Calculated properties

## Pt2Cu3 (R-3m), -1.2% biaxial strain in the (0001) plane
PBEsol results
lowest optical phonon frequency at Γ (imaginary shown as negative): 45.70 1/cm

## GaAl2N3 (Immm, #71), +0.75% biaxial strain in the (010) plane
r2SCAN results
theoretical lowest direct bandgap: 3.444 eV
experiment: GaAl2N3 (alloy, P63mc): band gap 4.87 eV (film, optical transmittance and reflectance)

## TiSnO4 (I-4m2, #119), +4.5% biaxial strain in the (001) plane
LDA results
mean atomic volume: 13 A^3/atom

## MgZnCdO3 (P1, #1)
MVS results
directional harmonic mean hole mass ⟨1/mh*⟩⁻¹: 0.946 m0

## SiGe (Pmma, #51)
GFN1-xTB (tight binding) results
mean atomic volume: 23 A^3/atom

## 1T-SnSe2 (P-3m1, #164), +1.5% shear strain between [11-20] and [1-100]
HSE06+D3 results
theoretical band gap: 1.4 eV
experiment: unstrained SnSe2 (CdI2 type (C6), P-3m1): band gap 1.0 eV (indirect)

## MgZnSe2 (Pmn21, #31), on the lattice of MgCdSe2
r2SCAN results
theoretical lowest direct bandgap: 1.611 eV

## Ca6ZrO8 (Fm-3m, #225)
r2SCAN results
remark: without LO-TO splitting
maximum zone-center phonon frequency (no LO-TO splitting): 608 1/cm